First-principles data

| crystal | space group | method | volume per atom [Å³/atom] | measured |
|---|---|---|---|---|
| Rb2Rh3Se4 | Fmmm | r²SCAN+rVV10 | 25.2 | - |
| CoPdSi4 | R-3m, No. 166 | DFT-r2SCAN | 14.0 | - |
| Ca3Pt6Al2 | Im-3m, No. 229 | DFT-r2SCAN | 19.4 | - |
| CaTaGe3 | P63/mmc, No. 194 | DFT-r2SCAN | 20.3 | - |
| Ag13Al3 | Amm2, No. 38 | DFT-r2SCAN | 16.9 | - |
| Sr2MnPd3Sb4 | P-4m2 | DFT-r2SCAN | 23.8 | - |
| PbC12N4H10Cl2 | P-1, No. 2 | r²SCAN+rVV10 | 12.5 | volume = 12.64 Å³/atom (100 K, diffraction) |
| Rb5AgPoO2 | P4/mmm, No. 123 | r²SCAN+rVV10 | 33.9 | - |
| Nb6MnIn | Pm-3 | DFT-r2SCAN | 18.0 | - |
| Ce4ThO10 | I4/m, No. 87 | DFT-r2SCAN | 13.7 | - |
| U2V2O11 | P21/c | DFT-r2SCAN | 16.1 | volume = 15.70 Å³/atom (diffraction) |
| Ti4SnC2P | P-6m2, No. 187 | DFT-r2SCAN | 13.8 | - |
| Sr2MgIn8 | P4/mmm | DFT-r2SCAN | 27.8 | - |
| K3Pr2AcO6 | C2/m, No. 12 | DFT-r2SCAN | 18.8 | - |
| Ni6Co3S8 | Imm2, No. 44 | DFT-r2SCAN | 14.5 | - |
| TiAl5 | P6322 | DFT-r2SCAN | 16.0 | - |
| Na2SrThBr8 | P2/m, No. 10 | r²SCAN+rVV10 | 34.3 | - |
| PuNb2O8 | C2/m, No. 12 | r²SCAN+U | 12.6 | - |
| LaScAgIn | F-43m | DFT-r2SCAN | 25.8 | - |
| SrIrIO6 | P312 | DFT-r2SCAN | 14.3 | - |
| MgTiF5 | C2/c | r²SCAN+U | 12.6 | - |
| Fe3Ni2Ir4 | C2/m | DFT-r2SCAN | 12.8 | - |
| DyRh3B2 | P6/mmm, No. 191 | DFT-r2SCAN | 13.0 | - |
| (C3H5ON2)(NO3) | Cc | r²SCAN+rVV10 | 8.9 | volume = 9.47 Å³/atom (173 K, diffraction) |
| CeNiZn | P-62m, No. 189 | DFT-r2SCAN | 18.0 | - |
| NaZnPO4 | P21/c, No. 14 | DFT-r2SCAN | 13.6 | volume = 12.75 Å³/atom (diffraction) |
| C5H9N2NaO6 | P-1, No. 2 | r²SCAN+rVV10 | 9.3 | - |
| Bi(TeO3)I | P21/c, No. 14 | r²SCAN+rVV10 | 20.8 | Bi(TeO3)I (P4/nmm): volume = 19.68 Å³/atom (293 K, diffraction) |
| TaCo4Al5 | P4/mmm, No. 123 | DFT-r2SCAN | 12.4 | - |
| Sc3Mg3Pd2Pt | P-62m, No. 189 | DFT-r2SCAN | 19.1 | - |
| Cs2RbSr2Cl7 | I4/mmm, No. 139 | r²SCAN+rVV10 | 36.7 | - |
| ZrNiCuSi2 | I-4m2, No. 119 | DFT-r2SCAN | 13.9 | - |